Simulation summary

Calculations on orthorhombic MgScTiCSn (Pmmm) ([010] axis strained uniaxially by +2.25%) with HSE06 yield a mean density of states in a window of roughly ±0.2 eV centred on E$_{F}$ of 0.394 states/eV per atom, an energy relative to the unstrained structure of 4.622 meV atom⁻¹ and a σ$_{uniaxial}$ (tensile > 0) of 3.875 GPa. Measurements on Ta (phase not stated) find a band gap of 0 eV (a metal, no gap). With BEEF-vdW, we obtain for A15 Ta a calculated energy gap of 0.00 eV. With r2SCAN, we obtain for monoclinic MgCu$_{2}$In$_{2}$S$_{5}$ (Cm) (+3% (010) biaxial strain) (remark: without LO-TO splitting) a highest optical phonon frequency at Γ of 359 cm⁻¹. Experimentally, WSSe (R3m) has an optical gap of 1.77 eV (film, 1 layer, 295 K, micro-photoluminescence peak). Calculations on rhombohedral WSSe (R3m) (external pressure of 4 GPa) with rev-vdW-DF2 yield a calculated energy gap of 0.70 eV.